Formula	Symmetry	System	Theory	Remark	Result	experimental value
KSbN₂O₈	R3̄	-3% biaxial strain in the (0001) plane	PET-OMat-S (machine-learned potential)	-	energy relative to the unstrained cell 9.981 meV/atom; mean in-plane stress, positive in tension -4.594 GPa	-
SnGe₃Si₂N₈	Pm	+2.4% biaxial strain in the (001) plane	PBE	-	volume 12.9 Å³ per atom	-
SiO₂	P6₃22	-1.2% biaxial strain in the (0001) plane	PBE	-	electron effective mass 0.56 electron masses	SiO2 (amorphous): electron mass = 0.5 m_e (film, tunnelling effective mass, thermally grown thin oxide, Fowler-Nordheim tunnelling)
Pb3ZrTi2O9	Pm	+3% shear strain between [100] and [010]	rSCAN	-	calculated smallest direct gap 2.654 eV	-
Al₆PAs₅	P3m1	-	SevenNet-l3i5 (machine-learned potential)	without LO-TO splitting	highest zone-center phonon 414 cm⁻¹	-
Ti₄CdAlC₂	P6̄m2	-	PBEsol	-	density of states within about 0.2 eV of the Fermi level 0.526 states/eV per atom	-
GdCuAs₂	P4/nmm	-	PW91+U	doubtful	spin polarisation near the Fermi level -1.16 %	-
TiO₂	R32	-	HSE06	-	calculated band gap 5.12 eV	TiO2 (anatase, I41/amd): band gap = 3.14 eV (powder, single-beam photoacoustic spectroscopy)
YAlSe₃	R3̄c	-	PBEsol	-	formation energy -1.19 eV per atom	-
SnGeSiO₆	P2	-	HSE06@PBE	-	calculated smallest direct gap 4.944 eV	-
LaLuAl₂O₆	R32	-	SevenNet-0 (machine-learned potential)	-	lowest optical phonon at the zone centre (negative if imaginary) -128.0 cm⁻¹	-
TaWCo	P3m1	-	PET-OMat-S (machine-learned potential)	-	elastic constant C11 275.2 GPa; elastic constant C12 256.9 GPa; elastic constant C13 141.9 GPa; elastic constant C33 381.4 GPa; elastic constant C44 -238.7 GPa	-